First-principles data

SevenNet-l3i5 (machine-learned potential) run on Fe5Ge3 (space group I4/mcm) (remark: without LO-TO splitting) finished: highest Γ-point phonon frequency = 363 cm^-1
EAM (force field) run on Al6AgCo (space group P-6m2, #187) (remark: without LO-TO splitting) finished: highest Γ-point phonon frequency = 277 cm^-1
r²SCAN run on AlGa2P2As (space group I4/mmm, #139) (remark: without LO-TO splitting) finished: highest Γ-point phonon frequency = 275 cm^-1
PET-OMat-S (machine-learned potential) run on ordered Mo0.5W0.5Cr5 (space group P-1, #2) (remark: without LO-TO splitting) finished: highest Γ-point phonon frequency = 336 cm^-1
GGA-PBEsol run on SnCoAu2 (space group F-43m, #216) (remark: without LO-TO splitting) finished: highest Γ-point phonon frequency = 143 cm^-1
GGA-PBEsol run on SrRuTeO6 (space group P312) (remark: without LO-TO splitting) finished: highest Γ-point phonon frequency = 659 cm^-1
GGA-PBEsol run on ordered LiTaSe0.5S1.5 (space group P3m1, #156) (remark: without LO-TO splitting) finished: highest Γ-point phonon frequency = 452 cm^-1
PET-MAD-S 1.6 (machine-learned potential) run on SnPb2SrTe3S (space group Pm, #6) (remark: without LO-TO splitting) finished: highest Γ-point phonon frequency = 177 cm^-1
PET-OMat-S (machine-learned potential) run on BiFeTe (space group P2_1/c, #14) (remark: without LO-TO splitting) finished: highest Γ-point phonon frequency = 263 cm^-1
CHGNet 0.3.0 (machine-learned potential) run on Cr2Ca3O7 (space group I4/mmm, #139) (remark: not the ground state; without LO-TO splitting) finished: highest Γ-point phonon frequency = 518 cm^-1
PET-OMat-S (machine-learned potential) run on Cd2SbPO6 (space group Cmcm) (remark: without LO-TO splitting) finished: highest Γ-point phonon frequency = 1090 cm^-1
GAM run on AlGa2N2P (space group Imm2, #44) (remark: without LO-TO splitting) finished: highest Γ-point phonon frequency = 617 cm^-1
EAM (force field) run on Pt2Co4TaTi (space group Pmm2, #25) (remark: without LO-TO splitting) finished: highest Γ-point phonon frequency = 297 cm^-1
DFT-LDA run on CrPd2PtNi4 (space group P4/mmm) (remark: not the ground state; without LO-TO splitting) finished: highest Γ-point phonon frequency = 277 cm^-1
SevenNet-l3i5 (machine-learned potential) run on Zn4CdS4Te (space group I4/m) (remark: without LO-TO splitting) finished: highest Γ-point phonon frequency = 252 cm^-1
GGA-PBEsol run on SnThSe3 (space group P2_1/m, #11) (remark: without LO-TO splitting) finished: highest Γ-point phonon frequency = 191 cm^-1
PET-OMat-S (machine-learned potential) run on NiCo2Ru (space group Cm, #8) (remark: without LO-TO splitting) finished: highest Γ-point phonon frequency = 255 cm^-1
MEAM (force field) run on PtCo8 (space group I4/mmm, #139) (remark: without LO-TO splitting) finished: highest Γ-point phonon frequency = 254 cm^-1
PET-OMat-S (machine-learned potential) run on PtCo7 (space group Fmm2, #42) (remark: without LO-TO splitting) finished: highest Γ-point phonon frequency = 288 cm^-1
rVV10 run on Cu2TiTe3 (space group P21/m) (remark: without LO-TO splitting) finished: highest Γ-point phonon frequency = 257 cm^-1
PET-OMAD-S+D3(BJ) (machine-learned potential) run on Al2Mg2Se3Te2 (space group P-3m1, #164) (remark: without LO-TO splitting) finished: highest Γ-point phonon frequency = 468 cm^-1
r²SCAN+D3(BJ) run on CO2 (space group Pnma) (remark: without LO-TO splitting) finished: highest Γ-point phonon frequency = 2417 cm^-1 [lab value: CO2 (alpha-CO2 (cubic), Pa-3): highest zone-centre phonon = 2344 cm⁻¹ (film, 65 K, infrared transmission spectroscopy)]
MACE-MPA-0+D3(BJ) (machine-learned potential) run on ZrMgTe2 (space group P6_3/mmc, #194) (remark: without LO-TO splitting) finished: highest Γ-point phonon frequency = 236 cm^-1
HSE run on AlCu2Ti (space group P4/mmm, #123) (remark: without LO-TO splitting) finished: highest Γ-point phonon frequency = 275 cm^-1